Simulation summary

Formula	Symmetry	System	measured	Method	Remark	Electron affinity [eV]
InSbSe2Te	-	sheet	-	DFT-PBE	doubtful	4.67
AlGaPSb(11-20) surface	R3m, #160	slab thickness = 4.1 Å	-	DFT-PBE	-	4.06
SSeZn2(11-20) surface	R3m, #160	slab thickness = 7.8 Å	-	DFT-PBEsol	-	3.70
HfS4Ti(0 1 0) surface	Pc, #7	slab thickness = 12.4 Å	-	DFT-r2SCAN	-	5.25
GeSn(0 1 0) surface	Imm2, #44	7.2-Å-thick slab passivated with hydrogen	-	DFT-HSE06	-	4.23
Cd2SeTe(11-20) surface	P3m1, #156	slab thickness = 4.4 Å	-	DFT-r2SCAN	-	3.39
BrClNa2(11-20) surface	R-3m, #166	slab thickness = 8.0 Å	-	PBE+D4	-	2.06
3R-molybdenum ditelluride	R3m, #160	two-dimensional (2D) nanosheet, 2-layer stack	MoTe2 (P63/mmc): electron affinity 4.14 eV (film, 5.6 nm, UPS valence edge combined with the Tauc gap)	DFT (LDA)	doubtful	4.05
cubic gallium arsenide(1 1 0) surface	-	slab thickness = 6.0 Å	electron affinity 4.07 eV (single crystal, (110) face, photoelectric threshold minus gap)	HSE06@PBE	-	4.57
zinc-blende AlP	F-43m	(110) surface, 9.7 Å film	-	HSEsol	-	4.57
rock salt rubidium hydride(1 1 0) surface	Fm-3m, #225	slab thickness = 12.6 Å	-	HSE06@PBE	-	0.75
CuN3Si2(1 1 0) surface	Cmc21, #36	slab thickness = 14.2 Å	-	DFT-PBEsol	-	2.55
K2NaCl3	I4/mmm	(110) surface, 9.3 Å film	-	DFT (LDA)	-	1.89
bismite (bismuth oxide)	-	(1 0 0) facet, slab thickness = 10.8 Å	-	DFT-PBEsol	-	2.14
aluminum selenide (Al2Se3)	Cc, #9	(0 1 0) facet, slab thickness = 6.7 Å	-	DFT-r2SCAN	-	3.60
Ge2SeTe(11-20) surface	R3m, #160	slab thickness = 4.0 Å	-	DFT-PBE	-	4.10
FeLa2O2S2(0 1 0) surface	C2/m, #12	slab thickness = 3.9 Å	-	DFT-PBEsol	-	2.84
monoclinic zirconia(0 1 0) surface	P21/c, #14	slab thickness = 5.2 Å	ZrO2 (phase not stated): electron affinity 2.07 eV	HSE06@PBE	-	1.36
SnGeSTe	R3m	(11-20) surface, 8.3 Å film	-	HSE06@PBE	-	3.77
cubic germanium telluride(1 0 0) surface	Fm-3m, #225	slab thickness = 18.0 Å	GeTe (R3m): electron affinity 4.2 eV (2e+20 carriers per cm³, from Al-Al2O3-GeTe junction, tunnelling)	DFT-r2SCAN	-	3.83
silicon nitride (Si3N4)	-	slab cut parallel to the (0001) plane, ~7 Å thick	-	revTPSS	-	3.72
AsGaInN(11-20) surface	P3m1, #156	slab thickness = 5.6 Å	-	DFT-r2SCAN	-	4.61
Hg4CdSeTe4	R3m	(11-20) surface, 9.1 Å film	-	r2SCAN+rVV10	-	4.25
AlAsInP(11-20) surface	P3m1, #156	slab thickness = 8.2 Å	-	DFT-HSE06	-	3.54